{"compound": "LiO", "space_group": "P-62m", "system": "+3% uniaxial strain along [1-100]", "method": "DFT (PBEsol)", "cell volume per atom [Å³ per atom]": 8.2, "measured": "unstrained LiO (P63/mmc): volume = 8.47 Å³/atom (diffraction)"}
{"compound": "CuAu-I ordered InGaAs2", "space_group": "P-4m2", "system": "+1% uniaxial strain along [001]", "method": "SCAN+rVV10", "cell volume per atom [Å³ per atom]": 25.4}
{"compound": "rubidium scandium mercury bromide RbScHgBr6", "space_group": "P312", "method": "DFT-LDA", "remark": "doubtful: it relaxed to a cell whose proportions differ from the given one's by over 8%", "cell volume per atom [Å³ per atom]": 30.9}
{"compound": "PoAlGaTe4", "space_group": "I-4", "method": "r2SCAN meta-GGA", "cell volume per atom [Å³ per atom]": 33.8}